Computed values

AgAsSe2 (R-3m) | DFT (LDA) | lattice parameter a 3.840 angstrom | c 18.763 angstrom; vs observed: a = 3.915, c = 20.376 Å (diffraction)
YCl$_3$ (C2/m, monoclinic) | HSEsol | lattice parameter a 6.889 angstrom | b lattice parameter 11.909 angstrom | c 6.760 angstrom | lattice angle β 108.97 deg; vs observed: a = 6.92, b = 11.94, c = 6.44 Å (diffraction, on the paper's own axes)
CeSn$_3$ (Pm$\bar{3}$m, cubic) | HSE06+D3 | lattice parameter a 4.648 angstrom; vs observed: a = 4.722 Å (ordered Cu3Au type)
monoclinic CuF$_2$ | rev-vdW-DF2 | lattice parameter a 3.364 angstrom | b lattice parameter 4.579 angstrom | c 5.342 angstrom | lattice angle β 120.26 deg; vs observed: a = 3.294, b = 4.568, c = 5.358 Å (4.2 K, neutron powder diffraction, on the paper's own axes)
Tl3TaS4 (I-43m) | RPBE | lattice parameter a 8.085 angstrom; vs observed: a = 7.67 Å (diffraction)
trirutile NiTa$_2$O$_6$ | vdW-DF-cx | lattice parameter a 4.733 angstrom | c 9.041 angstrom; vs observed: a = 4.71, c = 9.12 Å (tetragonal, FeTa2O6 type)
RbBi2 (Fd-3m) | r²SCANh | lattice parameter a 9.636 angstrom; vs observed: a = 9.601 Å (C15 Cu2Mg type)
hexagonal close-packed Ti | BEEF-vdW | lattice parameter a 2.934 angstrom | c 4.648 angstrom; vs observed: a = 2.95, c = 4.683 Å (α, hcp, commercially pure)
LBO (LiB$_3$O$_5$) | BEEF-vdW | lattice parameter a 8.508 angstrom | b lattice parameter 7.403 angstrom | c 5.259 angstrom; vs observed: a = 8.501, b = 7.404, c = 5.211 Å (198 K, diffraction, on the paper's own axes)
tolbachite (CuCl$_2$) | revPBE+D3 | lattice parameter a 6.760 angstrom | b lattice parameter 3.301 angstrom | c 6.527 angstrom | lattice angle β 120.72 deg; vs observed: a = 6.904, b = 3.3, c = 6.824 Å (298 K, powder X-ray diffraction, on the paper's own axes)
RbFeMo$_2$O$_8$ (P$\bar{3}$m1, trigonal) | revPBE+D3 (remark: D3 may have made this false) | lattice parameter a 5.760 angstrom | c 7.620 angstrom; vs observed: a = 5.69, c = 7.48 Å
Na$_2$SiO$_3$ (Cmc2$_1$, orthorhombic) | DFT (r2SCAN) | lattice parameter a 10.514 angstrom | b lattice parameter 6.064 angstrom | c 4.795 angstrom; vs observed: a = 10.43, b = 6.02, c = 4.81 Å (diffraction, on the paper's own axes)